DFT results

formula; symmetry; system; functional; result; measured
caesium hexachloroniobate(V) (CsNbCl6); C2/c; -; a photodiode's simulation (drift-diffusion, with HSE06's gap and AMSET on r2SCAN's bands); "photodiode 3 dB bandwidth 0.04 GHz; bandwidth × quantum efficiency 0.04 GHz; photodiode saturation current density 2.7 A/cm²; quantum efficiency η at λ = 355 nm 100 %"; -
Zr6PtSb2; P-62m; -; r2SCAN; atomic volume 22.0 Å³ per atom; -
Cu3Ga3Te4Se2; C2; -; r2SCAN+rVV10; net magnetic moment μ 0.00 Bohr magnetons per atom; -
Zn3Al2S6; C2; -; r2SCAN; atomic volume 20.4 Å³ per atom; -
Sc3Fe7B2(11-26) slab; R-3m; -; r2SCAN; work function Φ 3.80 eV; -
Y5AlS4; I4/m; -; r2SCAN, from the Fermi surface; average plasma frequency 3.74 eV; -
FePt2; I4/mmm; -; Meep, on r2SCAN; "extinction ratio of the wire grid at 193 nm 15.9 dB; WGP transmission T (λ = 193 nm) 26 %"; -
Ca2Ga2SeS4; P-3m1; -; rev-vdW-DF2; calculated band gap 0.06 eV; -
LiLuTeS; P3m1; temperature: 300, mass of: S, mass: 79.0; Boltzmann equation in r2SCAN, with S's mass set to 79; "orientation-averaged phonon thermal conductivity at 300 K from the Boltzmann transport equation using r²SCAN and a modified mass for one element 7.56 W/mK; lattice thermal conductivity along the most conductive direction at 300 K (BTE, r2SCAN, atomic mass of one element changed) 9.13 W/mK; κ_lat along the lowest-conductivity axis (T = 300 K, BTE, r²SCAN, mass of one atomic species changed) 4.41 W/mK; κ_lat anisotropy ratio (max/min) at 300 K from the r2SCAN phonon BTE with mass substitution on a single element 2.07; r2SCAN BTE isotope-pure κph at T = 300 K, averaged over directions, with one element assigned a different mass 7.65 W/mK; average phonon linewidth-to-frequency ratio at 300 K from the r2SCAN Boltzmann transport equation with the mass of one element modified 1.27 %"; -
CaBe2N2; I4/mcm; -; r2SCAN; formation enthalpy -1.27 eV atom⁻¹; -
VMo3; Fm-3m; -; r2SCAN; atomic volume 15.0 Å³ per atom; -
SrSn3Se4; R-3m; -; r2SCAN+rVV10; calculated band gap 0.28 eV; -
Ga4GeSb2Se; I-42m; -; strained cells' stresses (r2SCAN); AMSET input longitudinal modulus 101 GPa; -
In2GeTe; I-42d; -; r2SCANh; atomic volume 32.5 Å³ per atom; -
CaCoF6; R-3; start: HSE06; spin-polarised G₀W₀@HSE06 (with r2SCAN+U's spin-orbit coupling added); "QP band gap Eg (G0W0/HSE06, with SOC) 5.08 eV; energy separation between spin-up and spin-down conduction band minima from one-shot GW on HSE06 with spin-orbit interaction 0.99 eV; separation between the CBM and the lowest empty d state in spin-orbit-corrected one-shot GW starting from HSE06 0.00 eV"; -
copper(I) arsenide (Cu3As); Pm-3m; -; r2SCAN; formation enthalpy 0.04 eV atom⁻¹; Cu3As (phase not stated): formation enthalpy -11.715 kJ/mol (298.15 K)
cobalt disulphide (CoS2); Pa-3; -; r2SCAN; "largest site-resolved magnetic moment 1.05 μB; magnetisation μ0M 0.28 T; magnetic energy difference ΔE = E_other − EFM (lowest-energy other order) 69 meV per magnetic atom"; ordered moment 0.9 μB (pyrite, for Co, 2 K), saturation moment per atom 0.27 μB (pyrite)
Pd5Se4; P21/c; -; r2SCAN; net magnetic moment μ 0.00 Bohr magnetons per atom; -
Ba3Sc2O7; I4/mmm; -; r2SCAN, with independent particles; "film k at 248 nm 0.03; thin-film refractive index (n) at λ = 248 nm 2.25"; -
Y4Pd2InGe4; C2/m; -; r2SCAN; bulk modulus B0 95 GPa; -
Ba2YInSe5; Cmc2_1; -; HSE06; formation enthalpy -1.85 eV atom⁻¹; -
TmCoGe; Pnma; -; r2SCAN; "density 9.80 g/cm³; decomposition energy (negative if stable) -6 meV per atom; N(EF) 0.38 per eV per atom"; -
C15 ScAl2; -; -; r2SCAN; "density 3.05 g/cm³; decomposition energy (negative if stable) -50 meV per atom; cohesive energy of the solid 4.27 eV atom⁻¹; N(EF) 0.57 per eV per atom"; density 3.017 g/cm³ (X-ray density)
ordered Hf0.5Ti0.5Ir3; P4/mmm; -; r2SCAN; "Fermi velocity (RMS average) 4.94 10⁵ m/s; a-axis plasma frequency 5.69 eV; plasma frequency along the b axis 5.69 eV; plasma energy along the c direction 5.34 eV"; -